Computed values

| crystal | symmetry | case | theory | remark | result | experiment |
|---|---|---|---|---|---|---|
| Mg3GeO4 | No. 8 | (010) in-plane biaxial strain of +3% | HSE06@PBE | - | theoretical direct band gap 3.586 eV | - |
| NiPtMn2 | No. 47 | - | DFT (PBEsol) | - | mass density 11.37 g/cm3; average distance from each atom to its closest neighbor 2.569 Å; a-axis lattice constant 2.854 Å; b lattice parameter 3.243 Å; c lattice constant 5.736 Å; average nearest-neighbor distance at the 12-coordinate Mn site 2.683 Å | - |
| WReSnNbS8 | No. 25 | - | PBE+D3(BJ) | - | DOS within ~0.4 eV of EF 0.367 states/eV per atom | - |
| LiSi2N3 | No. 36 | under +2.25% shear between [100] and [001] | DFT (LDA) | - | lowest zone-centre optic mode frequency (negative when imaginary) 256.0 cm⁻¹; average electronic part of the relative permittivity 4.300; zero-frequency electronic refractive index (directional average) 2.074 | - |
| FeC2N2S2 | No. 12 | - | rev-vdW-DF2 | - | volume per atom 16.1 Å3/atom | volume = 16.92 Å³/atom (10 K, diffraction) |
| NbTa2N3 | No. 8 | (001) in-plane biaxial strain of +2% | revTPSS | - | volume per atom 11.2 Å3/atom | - |
| calcite-type titanium borate | No. 167 | - | DFT (r2SCAN) | - | volume per atom 9.4 Å3/atom | volume = 9.42 Å³/atom (diffraction) |
| molybdenum ditelluride | - | sheet | DFT (r2SCAN) | - | conduction band minimum below the vacuum level 3.93 eV | - |
| Cd3SeTe2 | Imm2 | - | DFT (PBEsol) | - | hole effective mass (harmonic mean over directions) 0.124 m_0 | - |
| InPdLi2 | No. 216 | -1% uniaxial strain parallel to [111] | DFT (PBEsol) | - | N(EF) 0.381 states/eV per atom; average vF 8.697 10⁵ m/s | - |
| ZnCdS2 | No. 156 | (0001) in-plane biaxial strain of -0.5% | DFT (LDA) | - | volume per atom 20.9 Å3/atom | - |
| V3WSe6Te2 | No. 156 | keeping the WMo3Se6Te2 lattice | rev-vdW-DF2 | - | DOS within ~0.4 eV of EF 0.456 states/eV per atom; electron spin polarization in an energy window around EF -20.00 %; largest local magnetic moment (spin contribution) 0.896 Bohr magnetons | - |
| sodium disulfide | No. 221 | - | DFT (PBE) | doubtful: it includes the strain energy of another functional's geometry | E − E(P63/mmc) 383.1 meV/atom | - |
| BiRuLa2O6 | R3 | at 7.5 GPa | vdW-DF-C09 | - | theoretical E_gap 0.00 eV | - |
| mercuric sulfate | No. 216 | at 8 GPa | HSE06@PBE | - | theoretical E_gap 4.53 eV | HgSO4 (Pmn21) at ambient pressure: band gap = 4.13 eV (298 K, UV-Vis-NIR transmittance) |
| molybdenum diselenide | - | sheet | GFN1-xTB (tight binding) | - | lowest zone-centre optic mode frequency (negative when imaginary) 140.3 cm⁻¹ | - |
| skutterudite iron triantimonide | - | keeping the RhSb3 lattice | DFT (r2SCAN) | - | DOS within ~0.4 eV of EF 0.463 states/eV per atom; electron spin polarization in an energy window around EF -75.37 %; largest local magnetic moment (spin contribution) 1.335 Bohr magnetons | - |
| SnSi7 | P-43m | - | revPBE | - | theoretical E_gap 0.28 eV | - |
| SnHfZr2Te8 | - | sheet | DFT (PBEsol) | - | WF 5.12 eV | - |
| ideal beta-cristobalite germanium dioxide | - | - | r2SCAN+D3(BJ) | - | conduction-band effective mass 0.33 m_0 | - |
| MoNbN2 | No. 164 | (0001) in-plane biaxial strain of +1% | DFT (PBEsol) | - | volume per atom 10.3 Å3/atom | - |
| InB2N2As | No. 8 | - | SCAN | doubtful: it includes the strain energy of another functional's geometry | formation energy per atom -0.13 eV atom⁻¹ | - |
| Ni2ZnO4 | No. 227 | - | DFT (r2SCAN) | doubtful: it includes the strain energy of another functional's geometry | E − E(I41/a) 0.570 meV/atom | - |
| cesium lead bromide | No. 38 | +1.2% uniaxial strain parallel to [010] | DFT (LDA) | - | hole effective mass (harmonic mean over directions) 0.199 m_0 | unstrained CsPbBr3 (Pnma): hole mass = 0.24 m_e (single crystal, angle-resolved photoelectron spectroscopy) |
| WMoS4 | - | sheet, +0.75% biaxial strain in its plane | PET-OMAD-S (machine-learned potential) | - | lowest zone-centre optic mode frequency (negative when imaginary) 140.1 cm⁻¹ | - |
| Al2CdSe2Te2 | No. 5 | (001) in-plane biaxial strain of +3%, no out-of-plane cell relaxation | PW91 | - | conduction-band effective mass 0.18 m_0 | - |
| ScGe2SbSe5 | No. 156 | - | rVV10 | - | volume per atom 25.2 Å3/atom | - |
| Zr4NbN5 | R-3m | - | PET-OMAD-S (machine-learned potential) | - | volume per atom 11.5 Å3/atom | - |
| YGaN2 | No. 156 | - | PET-OMAD-S (machine-learned potential) | without LO-TO splitting | highest phonon wavenumber at q = 0 (without LO–TO splitting) 623 cm⁻¹ | - |
| Pb3S2Te | No. 65 | - | DFT (PBE) | doubtful: it includes the strain energy of another functional's geometry | energy relative to the I4/mmm ordering 5.928 meV/atom | - |
| NiPtSi2 | No. 31 | (100) in-plane biaxial strain of -1.6% | DFT (PBE) | - | DOS within ~0.2 eV of EF 0.268 states/eV per atom; E(ε) − E(0) 4.827 meV/atom; average in-plane stress (σxx + σyy)/2 (tensile > 0) -3.661 GPa | - |
| Mg3GaN | Pm-3m | - | SevenNet-0 (machine-learned potential) | - | formation energy per atom -0.39 eV atom⁻¹ | - |